First-principles data

According to GGA-PBE, La6Fe6P17 (space group I-43m) has an a of 10.24 Å.
According to LDA, rhombohedral Na5F3Cl2 (space group R-3m) (at 3 GPa) has a directionally averaged hole effective mass (harmonic mean) of 1.103 m0.
At the GGA-PBE level, a two-dimensional (2D) nanosheet of WS2 shows an ionization potential of 5.69 eV.
According to GGA-PBEsol, a two-dimensional (2D) nanosheet of WVS4 (+0.8% biaxial strain in its plane) has a minimum optical phonon frequency ω_min at the Γ point (imaginary modes negative) of 146.9 cm-1.
At the r²SCAN level, orthorhombic InAl3P2As2 (space group Pmm2) (at 0.5 GPa) shows a calculated band gap of 1.46 eV.
At the GGA-PBEsol level, orthorhombic K2GeAs2 (space group Ibam) (+3% biaxial strain in the (001) plane, other dimensions held) shows a mean nearest-neighbour distance of 2.866 Å, a minimum distance from K to its nearest neighbors of 3.456 Å and a distance from potassium to the furthest atom in its first coordination sphere of 3.635 Å.
According to non-SCC DFTB (tight binding), α-quartz SiO2 (space group P3121) (at 5 GPa) has a minimum optical phonon frequency ω_min at the Γ point (imaginary modes negative) of 136.8 cm-1.
According to GGA-PBE, tetragonal NaLiSc2Te4 (space group P4/mmm) has a bulk modulus B0 of 46 GPa.
At the GGA-PBEsol level, tetragonal Sr2RuSnO6 (space group I4/m) (at 5 GPa) shows a dilatation ΔV/V of -2.838 %.
According to GGA-PBEsol, orthorhombic Hf3MoN4 (space group Cmmm) (remark: doubtful) has an E_f of -1.51 eV per atom.
According to LDA, hexagonal HgO (-0.75% biaxial strain in the (0001) plane) has a minimum optical phonon frequency ω_min at the Γ point (imaginary modes negative) of 38.05 cm-1.
According to PW91, tetragonal ZrSiS (space group P4/nmm) has a calculated band gap of 0.00 eV. In experiments on ZrSiS (P4/nmm), the band gap is 0 eV (tetragonal layered, metallic, no gap).